Simulation summary

| compound | space group | system | theory | remark | result | observed |
|---|---|---|---|---|---|---|
| rhombohedral CsO3Cl(11-20) | R3m | slab thickness = 6.3 Å | r²SCAN | - | surface formation energy 0.18 J/m² | - |
| SrMgAu2Ge2 | P-3m1 | (11-20) surface, 11.1 Å film | TM | - | workfunction 3.86 eV | - |
| Cr3C2 | R-3c | - | LDA | - | volume per atom 9.0 Å³/atom | Cr3C2 (Pnma): volume 9.02 Å³/atom (diffraction) |
| rhombohedral LiVSe2 (lithium vanadium selenide) | R3m | - | r²SCAN+rVV10 | - | hole conductivity effective mass (directional harmonic mean) 1.256 m0 | - |
| tetragonal ThCo9Si2 (thorium cobalt silicide) | I41/amd | - | r²SCAN+rVV10 | - | electronic DOS in a window of about ±0.4 eV centered on the Fermi energy 1.012 states/eV per atom; near-EF spin polarization -51.35 %; largest local magnetic moment (spin contribution) 1.505 μB | - |
| Nb6RhAu | Pm-3 | Pd substituting for Au, 1 in 4 | HSE06 | - | electronic DOS in a window of about ±0.4 eV centered on the Fermi energy 0.743 states/eV per atom | - |
| hexagonal intermetallic Ca3ZnAl3Sn2(10-10) | P-62m | slab thickness = 18.8 Å | PET-OMat-S (machine-learned potential) | - | surface formation energy 0.70 J/m² | - |
| RhCo5Ni2 | Pmmn | (100) surface, 4.0 Å film | PBEsol | - | surface formation energy 2.40 J/m² | - |
| In4SbTe3 | I4/mmm | - | PBEsol | - | electronic DOS in a window of about ±0.4 eV centered on the Fermi energy 0.349 states/eV per atom | - |
| trigonal ZrMo2SiC4(11-20) | P3m1 | slab thickness = 6.8 Å | r²SCAN | - | workfunction 4.02 eV | - |
| tetragonal intermetallic La4Ag3Zn | P4/mmm | substitutional gold on the zinc site (Au_Zn), 1 out of 4 | PET-OMAD-S (machine-learned potential) | - | energy of substitution -0.99 eV | - |
| tetragonal intermetallic CaLa2Cu3 | P4/mmm | - | PBEsol | - | electronic DOS in a window of about ±0.2 eV centered on the Fermi energy 0.870 states/eV per atom | - |
| Na4AuCoO5 | Cmcm | - | optB88-vdW | - | calculated largest gap near EF 0.787 eV; calculated gap between the highest occupied and lowest unoccupied levels 0.787 eV | - |
| trigonal ZrNb2CN2 | P-3m1 | - | PET-OMat-S (machine-learned potential) | - | volume per atom 11.6 Å³/atom | - |
| intermetallic CaLaZnIn | - | thin film exposing the (110) face, about 8 Å thick, with barium in place of the outermost calcium | HSE06 | - | calculated bandgap energy 0.00 eV | - |
| tetragonal BaZn2Sb2 (barium zinc antimonide) | I4/mmm | substitutional sulfur on the antimony site (S_Sb), 1 out of 10 | HSE06 | doubtful: it includes the strain energy of another functional's geometry | energy of substitution -0.58 eV | - |
| tetragonal intermetallic LaPd5Al2 | I4/mmm | - | PBEsol | - | C33 189.2 GPa; C44 57.51 GPa; Poisson's ratio (Voigt–Reuss–Hill average) 0.336; longitudinal wave velocity of the polycrystalline aggregate 4.723 km/s; isotropic aggregate VS 2.345 km/s; Debye temperature (elastic) 310.2 K | - |
| rhombohedral CsRbHCl | R3m | - | PBEsol | without LO-TO splitting | highest phonon wavenumber at q = 0 (without LO–TO splitting) 549 1/cm | - |
| monoclinic intermetallic Ta2Mo(100) | C2/m | slab thickness = 16.0 Å | r²SCAN+SOC | doubtful: it includes the strain energy of another functional's geometry | surface formation energy 3.21 J/m² | - |
| monoclinic Ge7S2Se2Te3 | Cm | neutral missing selenium atom (V_Se) (site 2 of 2), supercell size: 56 atoms, reference: pure elements | rSCAN | doubtful: it includes the strain energy of another functional's geometry | ΔEf 2.69 eV | - |
| La2ScAlO6 | R-3 | - | r²SCAN | doubtful: the cell and its end members may not have kept one structure | formation energy referenced to the R-3c phases of LaAlO3 and LaScO3 9.894 meV atom⁻¹ | - |
| Ba4AgAs | P2/m | - | PET-MAD-S 1.6 (machine-learned potential) | - | volume per atom 50.9 Å³/atom | - |
| orthorhombic InAl2P2Sb | Imm2 | - | mBJ | - | calculated largest gap near EF 1.079 eV; calculated gap between the highest occupied and lowest unoccupied levels 1.079 eV | - |
| orthorhombic intermetallic RhPt3 | Fmmm | - | HSE06 | - | electronic DOS in a window of about ±0.4 eV centered on the Fermi energy 1.165 states/eV per atom | - |
| TaNbCrFe | P4mm | (110) surface, 8.6 Å film | r²SCAN | - | workfunction 4.60 eV | - |
| monoclinic IrSbP | P21/c | - | PET-OMat-S (machine-learned potential) | - | volume per atom 19.0 Å³/atom | - |
| Ti2GaN | R3m | (11-20) surface, 5.9 Å film | r²SCAN | - | calculated bandgap energy 0.00 eV | - |
| HgZn4S2Te3 | R3m | (11-20) surface, 8.3 Å film | PBEsol | - | calculated bandgap energy 1.43 eV | - |
| tetragonal Ga3Al2As5 (gallium aluminum arsenide) | I-4m2 | - | HSE06 | - | formation energy from the elements -0.54 eV/atom | - |
| hexagonal intermetallic Mg3La3Au2In(10-10) | P-62m | slab thickness = 13.1 Å | r²SCAN+SOC | - | workfunction 2.79 eV | - |
| UCo | I213 | (110) surface, 8.8 Å film | PBEsol | - | largest local magnetic moment (spin contribution) 0.910 μB | - |
| Pd6Cu5Ge (palladium copper germanide) | - | thin film exposing the (010) face, around 13 Å in thickness, indices relative to the ordered structure's axes, outermost Cu exchanged for Ag | r²SCAN | - | workfunction 4.64 eV | - |